Calculated properties

Formula & Symmetry & Case & Functional & Remark & Result & lab value \\
\hline
monoclinic Na$_2$Ba$_2$Te$_2$Se & C2/m & - & PBEsol & doubtful & hole effective mass (harmonic mean over directions) 0.482 mₑ & - \\
rhombohedral CuLaO$_3$ & - & [0001] axis strained uniaxially by -3% & SevenNet-l3i5 (machine-learned potential) & - & volume 11.7 Å^3/atom & unstrained CuLaO3 (R-3c): volume 11.54 Å³/atom (diffraction) \\
cubic Ag$_3$CrTe$_4$ & P$\bar{4}$3m & - & PBEsol+DMFT & - & largest long-lived d-shell local moment in the paramagnetic state 2.189 Bohr magnetons; instantaneous d-shell moment (maximum over sites) 2.878 Bohr magnetons & - \\
rhombohedral MoCu$_2$Br$_6$ & R$\bar{3}$ & cell parameters taken from Cu$_2$MoCl$_6$ & r2SCAN+rVV10 & - & DOS within ~0.2 eV of E$_F$ 0.434 states/eV per atom; near-E$_F$ spin polarization 98.85 %; largest atomic spin magnetic moment 1.961 Bohr magnetons & - \\
orthorhombic Al$_3$N$_2$As & Cmc2$_1$ & biaxial ε$_∥$ = +2.25%, (001) plane & r2SCAN & - & calculated energy gap 2.13 eV & - \\
hexagonal CuZrSi & P6$_3$/mmc & - & SevenNet-0 (machine-learned potential) & - & frequency of the lowest Γ-point optical mode (negative values denote imaginary frequencies) 51.44 cm⁻¹ & - \\
rhombohedral ordered CdS$_{0.5}$Se$_{0.5}$ & R3m & - & rVV10 & doubtful: the cell is unstable against strain in DFT & c$_{11}$ 88.99 GPa; c$_{12}$ 53.09 GPa; c$_{13}$ 40.49 GPa; c$_{33}$ 128.9 GPa; c$_{44}$ -53.63 GPa & - \\
triclinic CH$_8$N$_4$O$_4$Te & P$\bar{1}$ & biaxial ε$_∥$ = -1%, (100) plane & HSE06+D3(BJ) & - & electron band mass 0.93 mₑ & - \\
Ba2Pd6SiAs & R-3m & - & PET-OMat-S (machine-learned potential) & - & volume 21.9 Å^3/atom & - \\
rhombohedral CuAgCl$_6$ & R$\bar{3}$ & pressurized to 1.5 GPa & MS2 & - & DOS within ~0.2 eV of E$_F$ 0.647 states/eV per atom & - \\
ScNi2 & Fd-3m & -1% uniaxial strain along [001] & PET-OMAD-S (machine-learned potential) & - & volume 13.1 Å^3/atom & unstrained ScNi2 (Fd-3m): volume 13.84 Å³/atom (diffraction) \\
rhombohedral TiZr$_2$S$_3$Se$_3$ & R3 & [11$\bar{2}$0] axis strained uniaxially by -0.5% & HSE06+D3 & - & length of lattice vector a 6.295 Å; lattice parameter c 18.35 Å; mass density 4.470 g/cc; mean NN distance 2.501 Å; shortest bond length from S to its first coordination sphere 2.445 Å; longest S bond length in the first coordination shell 2.535 Å & - \\
rhombohedral GaBiCl$_6$ & R$\bar{3}$ & - & PBEsol & - & E$_{form}$ -1.04 eV per atom & - \\
tetragonal Fe$_4$Ni$_3$ & I4/mmm & - & MACE-MPA-0 (machine-learned potential) & - & volume 11.6 Å^3/atom & - \\
L12 GaPt$_3$ & Pm$\bar{3}$m & - & r2SCAN & - & DOS within ~0.2 eV of E$_F$ 0.637 states/eV per atom; Fermi velocity averaged over the Fermi surface 3.639 10⁵ m/s & - \\
monoclinic Al$_6$NbTi & C2/m & - & PBEsol & - & E$_{form}$ -0.42 eV per atom & - \\